Q: What does DFT (PBEsol) give for Nb4W5Mo (P4/mmm) (-0.8% uniaxial strain along [100])?
A: The DOS within ~0.2 eV of EF is 0.489 states/eV per atom, the strain energy is 1.300 meV per atom and the longitudinal stress in uniaxial tension (+) or compression (−) is -2.851 GPa.

Task: estimate the PBEsol+DMFT result for SnInNi3S2 (R-3m, No. 166) ((0001)-plane biaxial strain: -1.5%).
Answer: theoretical band gap 0.0 eV

Q: What does r2SCAN+rVV10 give for MoTi2SeTe5 (Cm, No. 8)?
A: The density is 6.443 g cm⁻³, the nearest-neighbor distance averaged over all atoms is 2.653 Å, the lattice parameter along the a axis is 6.288 Å, the b-axis lattice constant is 10.90 Å, the c-axis length is 7.119 Å and the angle β between the conventional lattice vectors a and c is 106.3 °.

Q: What does SCAN+rVV10 give for C4H12F4O2Se2Sn2 (P-1, No. 2)?
A: The mh* (harmonic average over directions) is 2.278 m₀.

Task: estimate the DFT (PBEsol) result for Sc2GeO4 (Fd-3m, No. 227) (12 GPa).
Answer: average volume per atom 12 A^3/atom

Q: What does PET-OMAD-S (machine-learned potential) give for Be3CdHg3S7 (R3m)?
A: The Hill-averaged shear modulus GH is 24.20 GPa, the polycrystalline Young's modulus (Hill) is 64.70 GPa, the C11 is 87.10 GPa, the C12 is 42.92 GPa, the C13 is 49.81 GPa and the C33 is 162.9 GPa.

Q: What does DFT-LDA give for Mo3TaS7Te (P3m1, No. 156) (+6.75% shear, axes [11-20] and [1-100])?
A: The theoretical band gap is 0.0 eV.

Q: What does hybrid DFT (HSE06) give for SrCd2Sn2 (P21/m) (on the lattice of SrZn2Sn2)?
A: The theoretical band gap is 0.0 eV.

Q: What does DFT (PBEsol) give for Ru6Sc2C (Fm-3m, No. 225)?
A: The lowest optical phonon frequency at Γ (imaginary shown as negative) is 33.86 cm⁻¹, the reflectance at 589 nm is 59.57 %, the 589 nm refractive index is 2.816, the Im(ñ) at 589 nm is 3.646, the 193 nm refractive index is 1.549 and the Im(ñ) at 193 nm is 2.051.

Task: estimate the hybrid DFT (HSE06) result for RhNiF6 (R-3, No. 148) (remark: doubtful).
Answer: theoretical band gap 1.9 eV

Q: What does PET-OMat-S (machine-learned potential) give for ZnTe (zinc telluride) (P6_3mc, No. 186)?
A: The average volume per atom is 30 A^3/atom.
When ZnTe (F-43m) is measured, the volume is 28.22 Å³/atom (diffraction).

Q: What does DFT (PBEsol) give for Sr3WO6 (C2/m) (+2% biaxial strain in the (010) plane)?
A: The mh* (harmonic average over directions) is 2.278 m₀, the strain energy is 7.175 meV per atom and the average in-plane normal stress (+ tensile, − compressive) is 3.947 GPa.

Q: What does WC give for Bi2Ga2Au5Co (P3m1, No. 156)?
A: The DOS within ~0.2 eV of EF is 0.476 states/eV per atom.

Q: What does DFT (r2SCAN) give for CdSe (cadmium(II) selenide) (P4_2/mnm, No. 136) ((100)-plane biaxial strain: +3%) (remark: doubtful: two programs disagree under PBEsol)?
A: The strain energy is 6.189 meV per atom.

Q: What does MS2 give for PdTe (palladium monotelluride) (P6_3mc, No. 186) (remark: doubtful: it relaxed to a cell whose proportions differ from the given one's by over 8%)?
A: The DOS within ~0.2 eV of EF is 0.800 states/eV per atom, the average band velocity magnitude at EF is 5.266 10⁵ m/s and the total-energy difference E − E_P63/mmc is 288.7 meV per atom.

Task: estimate the PET-OMAD-S (machine-learned potential) result for Cd2PbSeTe2 (P3m1, No. 156).
Answer: average volume per atom 35 A^3/atom

Task: estimate the DFT (r2SCAN) result for AlRu2Ti3 (P4/mmm, No. 123) (lattice parameters set to Ti3Cu2Al values).
Answer: incompressibility 180 GPa

Task: estimate the MACE-MPA-0 (machine-learned potential) result for Ga6InP7 (R3m, No. 160).
Answer: C44 35.39 GPa, Poisson's ratio from the Hill-averaged bulk and shear moduli 0.281, Vickers hardness (empirical model) 5.975 GPa, longitudinal sound speed in the polycrystalline material 5.631 km/s, speed of sound (shear waves, polycrystal) 3.108 km/s and Debye temperature from elastic constants 369.6 K

Task: estimate the DFT (r2SCAN) result for InAlCu10 (P-62m, No. 189) ((0001)-plane biaxial strain: +1%).
Answer: average volume per atom 13 A^3/atom

Q: What does DFT (r2SCAN) give for TiCaH5 (Imma, No. 74)?
A: The average volume per atom is 11 A^3/atom.

Task: estimate the hybrid DFT (HSE06) result for Co2Rh5Mn (I4/mmm, No. 139).
Answer: net magnetic moment μ 1.4 μB per atom

Task: estimate the DFT (PBEsol) result for AlZnHf2 (Amm2, No. 38) (remark: without LO-TO splitting).
Answer: highest-frequency Γ mode without LO–TO splitting 353 cm⁻¹

Task: estimate the HISS result for InAg2Gd (Pm-3m, No. 221).
Answer: DOS within ~0.4 eV of EF 0.415 states/eV per atom, spin polarization ratio near the Fermi energy 35.41 % and maximum local spin moment 7.606 μ_B

Task: estimate the hybrid DFT (HSE06) result for AlSe2 (P1, No. 1).
Answer: average volume per atom 26 A^3/atom

Task: estimate the DFT (PBEsol) result for Cs2MoF6 (P-3m1).
Answer: net magnetic moment μ 0.2 μB per atom

Q: What does DFT (r2SCAN) give for ZrCdSi2O7 (C2, No. 5) (uniaxial strain ε = -4.5% along [100])?
A: The theoretical smallest direct gap is 4.466 eV.

Q: What does PET-OMat-S (machine-learned potential) give for In8Co (P-62m, No. 189)?
A: The average volume per atom is 25 A^3/atom.

Task: estimate the PBEsol+DMFT result for VInSrF6 (P312, No. 149) (lattice parameters set to CaInVF6 values).
Answer: largest long-lived d-shell local moment in the paramagnetic state 1.966 μ_B and highest instantaneous on-site magnetic moment of the d electrons 2.085 μ_B

Q: What does DFT (r2SCAN) give for Sn4SiCGe4 (P1, No. 1) (1 GPa)?
A: The lattice parameter along the a axis is 5.759 Å, the b-axis lattice constant is 6.957 Å, the c-axis length is 7.033 Å, the density is 5.671 g cm⁻³, the nearest-neighbor distance averaged over all atoms is 2.296 Å and the shortest C–neighbor distance in the first coordination shell is 1.893 Å.

Q: What does hybrid DFT (HSE06) give for Zn2Pb3S5 (I-4m2, No. 119)?
A: The theoretical smallest direct gap is 1.377 eV and the median of the energy distribution of optical transitions is 5.073 eV.

Task: estimate the r2SCAN+SOC result for W3Ta5N6 (C2/m, No. 12).
Answer: ΔEf -0.7 eV atom⁻¹

Q: What does MACE-MPA-0 (machine-learned potential) give for Ni2GeSi (P2_1, No. 4)?
A: The Hill-averaged shear modulus GH is 44.59 GPa, the polycrystalline Young's modulus (Hill) is 122.2 GPa, the Poisson's ratio from the Hill-averaged bulk and shear moduli is 0.370, the longitudinal sound speed in the polycrystalline material is 5.373 km/s, the speed of sound (shear waves, polycrystal) is 2.441 km/s and the Debye temperature from elastic constants is 356.9 K.